{"formula": "strontium calcium manganese oxide Sr3CaMnO5", "sg": "C2/m", "xc": "r2SCAN+U", "theoretical density [g/cc]": 4.80, "energy relative to competing phases [meV/atom]": 69}
{"formula": "SrAcMnFeO6", "sg": "P63/mmc", "xc": "r2SCAN+U", "calculated bandgap [eV]": 2.48}
{"formula": "L12 trititanium aluminide", "sg": "Pm-3m", "xc": "r2SCAN", "theoretical density [g/cc]": 4.29, "energy relative to competing phases [meV/atom]": 30, "D(EF) [per eV per atom]": 1.00, "expt.": "Ti3Al (P63/mmc): density 4.2 g/cm³"}
{"formula": "calcium cadmium phosphide CaCd2P2", "sg": "P-3m1", "xc": "HSE06", "calculated bandgap [eV]": 1.59, "expt.": "band gap 1.58 eV (powder, photoluminescence)"}
{"formula": "rubidium lithium osmium oxide RbLi6OsO6", "sg": "R-3m", "xc": "r2SCAN", "largest site-resolved magnetic moment [μB]": 1.47, "magnetization [T]": 0.00, "energetic preference for ferromagnetism over the lowest-lying alternative ordering [meV per magnetic atom]": -10}
{"formula": "LiH2AsO4", "sg": "P1", "xc": "r2SCAN+rVV10", "magnetic moment [μ_B/atom]": 0.00}
{"formula": "lithium tantalum nitride Li9Ta3N8", "sg": "P-3m1", "xc": "r2SCAN", "calculated bandgap [eV]": 1.27}
{"formula": "Lu-Ni-Ga compound LuNiGa2", "sg": "Cmcm", "xc": "r2SCAN", "theoretical density [g/cc]": 9.54, "energy relative to competing phases [meV/atom]": -44, "atomisation energy per atom [eV/atom]": 4.35, "D(EF) [per eV per atom]": 0.33}
{"formula": "MnF2", "sg": "Aea2", "xc": "r2SCAN+U", "volume per atom [Å³/atom]": 11.9, "expt.": "MnF2 (P42/mnm): volume 13.11 Å³/atom (diffraction)"}
{"formula": "WC-type tantalum nitride", "xc": "PBE", "G-modulus [GPa]": 239.6, "Young's modulus of elasticity [GPa]": 582, "expt.": "TaN (hcp): Young's modulus 575.6 GPa"}
{"formula": "RbB(OH)4", "sg": "I-4", "xc": "r2SCAN+rVV10", "magnetic moment [μ_B/atom]": 0.00}
{"formula": "potassium zirconium selenide K4ZrSe4", "sg": "P-421c", "case": "ISPIN = 1", "xc": "PBE", "formation energy [eV/atom]": -1.30}
{"formula": "K2LaS4Br", "sg": "I-42d", "xc": "r2SCAN", "volume per atom [Å³/atom]": 30.0}
{"formula": "cubic perovskite rubidium magnesium fluoride", "sg": "Pm-3m", "xc": "r2SCAN", "theoretical density [g/cc]": 4.14, "energy relative to competing phases [meV/atom]": -33, "atomisation energy per atom [eV/atom]": 4.56}
{"formula": "potassium copper gold bromide K2CuAuBr6", "sg": "P21/c", "xc": "HSE06", "calculated bandgap [eV]": 0.66}
{"formula": "LiCoAsO4", "sg": "P21/c", "xc": "HSE06", "calculated smallest direct band-gap energy Eg,dir [eV]": 4.12, "theoretical density [g/cc]": 4.45}
{"formula": "NaHS", "sg": "P21/m", "case": "gap: HSE06, wavelength: 589, thickness: 500", "xc": "r2SCAN+rVV10 with independent particles and HSE06's gap, at 589 nm", "refractive index n at 589 nm (below the direct band gap)": 1.87, "birefringence at 589 nm (if below the direct band gap)": 0.017}
{"formula": "thallium cobalt fluoride Tl2CoF5", "sg": "P4/mmm", "xc": "r2SCAN+U", "volume per atom [Å³/atom]": 18.6}
{"formula": "barium tin bromide Ba5SnBr6", "sg": "C2/m", "xc": "r2SCAN+rVV10", "formation energy [eV/atom]": -2.02}
{"formula": "CrSi2P2Br2", "sg": "Cm", "xc": "r2SCAN", "largest site-resolved magnetic moment [μB]": 3.50, "magnetization [T]": 0.00, "energetic preference for ferromagnetism over the lowest-lying alternative ordering [meV per magnetic atom]": -49}
{"formula": "natroxalate (sodium oxalate)", "xc": "HSE06", "calculated smallest direct band-gap energy Eg,dir [eV]": 5.19}
{"formula": "Cs2FeO(SO4)F", "sg": "P21/m", "xc": "r2SCAN+U", "volume per atom [Å³/atom]": 18.1}
{"formula": "double perovskite Ca2InNbO6", "xc": "PBE", "calculated bandgap [eV]": 3.39}
{"formula": "strontium cobalt zirconium oxide Sr2CoZr2O7", "sg": "Cmcm", "xc": "r2SCAN+U", "volume per atom [Å³/atom]": 15.3}
{"formula": "rubidium telluride Rb2Te2", "sg": "P4/mbm", "xc": "r2SCAN+rVV10", "magnetic moment [μ_B/atom]": 0.00}
{"formula": "RbInH2", "sg": "Cmcm", "xc": "r2SCAN", "energy relative to competing phases [meV/atom]": -41}
{"formula": "Ce2PdN2H2", "sg": "I4/mmm", "xc": "r2SCAN", "theoretical density [g/cc]": 7.24, "atomisation energy per atom [eV/atom]": 4.83, "D(EF) [per eV per atom]": 0.25}
{"formula": "Ba4Fe2S4I5", "sg": "I4/m", "xc": "r2SCAN+rVV10", "G-modulus [GPa]": 17, "Young's modulus of elasticity [GPa]": 43}
{"formula": "potassium lithium manganese fluoride KLi2MnF6", "sg": "R-3", "xc": "r2SCAN+U", "theoretical density [g/cc]": 3.10, "energy relative to competing phases [meV/atom]": 72}
{"formula": "cesium gadolinium telluride CsGdTe4", "sg": "P4/nbm", "xc": "r2SCAN", "bulk modulus B [GPa]": 28}
{"formula": "La-Sn compound La5Sn4", "sg": "Cmce", "xc": "PBE", "formation energy [eV/atom]": -0.78}
{"formula": "CaScO2(NO2)", "sg": "Cmm2", "xc": "HSE06", "volume per atom [Å³/atom]": 13.2}